First-principles data

[LDA] TaVS2 (R-3m, no. 166): density of states within about 0.2 eV of the Fermi level = 1.114 states/eV per atom, mean Fermi velocity = 3.253 10⁵ m/s, largest spin moment on one atom = 0.000 μB
[revPBE] cubic perovskite LaTiO3: density of states within about 0.2 eV of the Fermi level = 0.442 states/eV per atom
[PBEsol] MoTiN2 (P4/mmm), at 2.5 GPa: density of states within about 0.2 eV of the Fermi level = 0.565 states/eV per atom
[PW91] MnCoPd3Ni3 (Pmm2, no. 25): density of states within about 0.2 eV of the Fermi level = 1.087 states/eV per atom, spin polarisation near the Fermi level = -69.72 %, largest spin moment on one atom = 3.740 μB
[PBEsol] V2GeO (Cmmm, no. 65), pressurized to 12 GPa: density of states within about 0.2 eV of the Fermi level = 0.583 states/eV per atom
[PBEsol] NiPdSi (F-43m, no. 216), with the lattice vectors of PtPdSi: density of states within about 0.2 eV of the Fermi level = 0.704 states/eV per atom, mean Fermi velocity = 4.658 10⁵ m/s, largest spin moment on one atom = 0.000 μB
[LDA] PbGe (F-43m, no. 216), under biaxial strain of +0.75% in the (110) plane: density of states within about 0.2 eV of the Fermi level = 0.192 states/eV per atom, mean Fermi velocity = 7.589 10⁵ m/s
[r²SCAN] Pb2NbTiO6 (P4/mmm, no. 123), +1% strain applied along the [110] axis: density of states within about 0.2 eV of the Fermi level = 0.239 states/eV per atom, spin polarisation near the Fermi level = 24.96 %, largest spin moment on one atom = 0.402 μB
[r²SCAN] HfTaNb2Si4 (Pmmm, no. 47), pressurized to 20 GPa: density of states within about 0.2 eV of the Fermi level = 0.409 states/eV per atom
[PBE+D2] D022 VNi3 (I4/mmm, no. 139): density of states within about 0.2 eV of the Fermi level = 0.654 states/eV per atom, mean Fermi velocity = 2.757 10⁵ m/s
[PBE] CdCu2 (I4/mmm, no. 139): density of states within about 0.2 eV of the Fermi level = 0.293 states/eV per atom
[PBE] NiMn (R-3m): density of states within about 0.2 eV of the Fermi level = 1.591 states/eV per atom, mean Fermi velocity = 2.880 10⁵ m/s
[RPBE] Co2RuNi (P-6m2, no. 187) (remark: not the ground state): density of states within about 0.2 eV of the Fermi level = 1.389 states/eV per atom, mean Fermi velocity = 2.500 10⁵ m/s, spin polarisation near the Fermi level = -45.06 %, largest spin moment on one atom = 1.587 μB
[BLYP] HfNb2CN2 (P3m1, no. 156), under biaxial strain of +1.5% in the (0001) plane: density of states within about 0.2 eV of the Fermi level = 0.476 states/eV per atom, energy relative to the unstrained cell = 5.839 meV/atom, mean in-plane stress, positive in tension = 5.602 GPa
[PBEsol] Pd3NiSi4 (R3): density of states within about 0.2 eV of the Fermi level = 0.348 states/eV per atom
[r²SCAN] Co (Fm-3m, no. 225): density of states within about 0.2 eV of the Fermi level = 0.647 states/eV per atom, mean Fermi velocity = 5.379 10⁵ m/s, spin polarisation near the Fermi level = -61.16 %, largest spin moment on one atom = 1.894 μB; vs observed: Co (cubic close-packed (fcc), nanocrystalline, Fm-3m): ordered moment 1.8 μB (film, 21.6 nm, for Co, 300 K, SQUID magnetometry)